Computed values

According to optB86b-vdW, Ba4Sb4I3 (I4/mmm) has a magnetic moment of 0.00 μB per atom.
According to HSE06, diindium trioxide (P-3m1) has a volume of 12.4 Å³ per atom. In experiments on In2O3 (R-3c), the volume is 12.61 Å³/atom (diffraction).
At the DD-r2SCANH with spin-orbit coupling level, calcium copper scandium sulfide (CaCuScS3) (Cmcm) shows an excess of the least direct gap over the band gap by DD-r2SCANH of 0.20 eV.
According to r2SCAN+rVV10, Ba3Sb2Te4F4 (P3m1) has a volume of 28.3 Å³ per atom.
At the r2SCAN, from the optical spectrum level, yttrium zirconium nitride (YZrN2) (I41/amd) shows a plasma energy of the free electrons of 6.05 eV.
According to r2SCAN+rVV10, In3Sn4P3S4 (P1) has a static dielectric constant of 24.9.
According to r2SCAN+D4, Bi2Cd2S3I4 (P-3m1) has a hole mass in the lightest direction of 1.39 mₑ, a holes' distance to the next band at their edge of 0.00 eV and a mean electron mass within the layers of 0.17 mₑ.
According to HSE06, intrinsic part, bands filled at 300 K, BaHg2Bi2 (P-3m1) has a spin Hall conductivity in HSE06 of 294 ħ/e S/cm and a spin Hall conductivity in HSE06 with the spin along its own flow of 147 ħ/e S/cm.
According to r2SCAN, Rb3Lu2(AsO4)3 (R-3c) has an electronic permittivity of 2.83, a lowest optical vibration at Γ of 34 cm⁻¹ and a highest vibration at Γ, with the longitudinal shift of 921 cm⁻¹.
According to a learned potential, in random cells that it relaxed and DFT didn't, SrCaN (R3m) (pair: Ca Sr) has an ordering energy by a learned potential of -8 meV per atom.
At the r2SCAN+rVV10 level, CsTl7(TeO3)4 (P1) shows a formation energy of -1.09 eV per atom.
At the r2SCAN level, potassium lithium antimonide (K6Li8Sb3) (P-3m1) shows a magnetic moment of 0.00 μB per atom.
At the r2SCAN+rVV10 level, chalcopyrite lithium indium ditelluride shows a volume of 32.7 Å³ per atom.
According to r2SCAN, KNa2Li(SO4)2 (P-3) has a magnetic moment of 0.00 μB per atom.
At the HSE06 level, potassium gold selenide (KAuSe) (Cmcm) shows a theoretical least direct gap of 3.08 eV and a theoretical band gap with spin-orbit coupling of 2.62 eV.
According to PBEsol, AuCu3-type LaBi3 has a formation energy of -0.61 eV per atom.
According to HSE06, Ga2Al(AsO4)3 (C2) has a volume of 16.8 Å³ per atom.
At the a constant relaxation time in r2SCAN with spin-orbit coupling level, barium magnesium antimonide (BaMg2Sb2) (P-3m1) (temperature: 600, doping: 19) shows a Seebeck coefficient with 10¹⁹ electrons per cm³ at 600 K from the bands alone of -418 μV/K and a Seebeck coefficient with 10¹⁹ holes per cm³ at 600 K from the bands alone of 342 μV/K.
At the r2SCAN+rVV10 level, CsRbPb2Br6 (I-42m) shows a density-of-states mass of the electrons of 0.57 mₑ, an electron mass in the lightest direction of 0.10 mₑ, an electron mass in the heaviest direction of 1.36 mₑ, an electrons' distance to the next band at their edge of 0.40 eV, a density-of-states mass of the holes of 0.27 mₑ and a hole mass in the lightest direction of 0.22 mₑ.
At the r2SCAN level, zirconium molybdenum telluride (Zr6MoTe2) (P-62m) shows a formation energy of -0.49 eV per atom.
According to r2SCAN, Li2CdSiTe4 (I-4) has a density of 4.43 g/cm³ and an energy above competing phases of -3 meV/atom.
At the r2SCAN with the coupling to phonons level, SrLaRh4 intermetallic (F-43m) shows a Sommerfeld coefficient γ in r2SCAN of 13.88 mJ/(mol K²).
According to HSE06, CsI3O2 (R-3m) has a theoretical band gap of 0.93 eV.
According to PBEsol, LaGeSi (I-4m2) has a logarithmic mean energy of the phonons that couple of 12.8 meV, a London penetration depth without defects of 53 nm, a coherence length without defects of 116 nm, a spread of the superconducting gap over the Fermi surface of 37 % and a product of λ and the phonons' mean square energy of 282 meV².
At the r2SCAN+rVV10, for one domain at 0 K level, β-gallium oxide hydroxide shows a size of the longitudinal piezoelectric coefficient d along c of 6.5 pC/N.
At the r2SCAN level, K2CaGe2Te2O12 (C2/m) shows a field gradient Vzz at K of 10.43 10²¹ V/m², an asymmetry η of the gradient at K of 0.14, a quadrupole resonance frequency of ³⁹K of 7.63 MHz and a quadrupole coupling of ³⁹K of 15.21 MHz.
At the rev-vdW-DF2 level, NaSr3Bi4I2 (I4/mmm) shows a volume of 33.7 Å³ per atom.
At the r2SCAN level, sodium lithium chromium oxide (NaLiCrO4) (Imma) shows a theoretical band gap of 2.78 eV.
According to r2SCAN, CaRhSn2 intermetallic (Cmcm) has a density of 7.11 g/cm³, an energy above competing phases of -32 meV/atom, a cohesive energy of 4.21 eV/atom and a states at Fermi level of 0.35 per eV per atom.
At the PBEsol, for the best-conducting or the mean polarisation level, BaTlPb intermetallic (P3m1) (wavelength: 800, thickness: 10) shows an energy of the lowest plasmon for the best-conducting or the mean polarisation of 8.89 eV and a photon energy at which transitions between bands give an ε2 of 1 for the best-conducting or the mean polarisation of 0.50 eV.
According to optB86b-vdW, Hg3(BF4)F (I-4) has a volume of 26.8 Å³ per atom.
According to r2SCAN, ScAuSi (P63mc) has a spin polarisation of the current, negative for the minority spin of 0.0 %, a lowest plasma frequency of any direction of 0.84 eV, a highest plasma frequency of any direction of 1.36 eV, a resistivity times mean free path of 144.6 10⁻¹⁶ Ω m², a resistivity times mean free path, along the best axis of 139.4 10⁻¹⁶ Ω m² and a resistivity times mean free path, along the worst axis of 156.3 10⁻¹⁶ Ω m².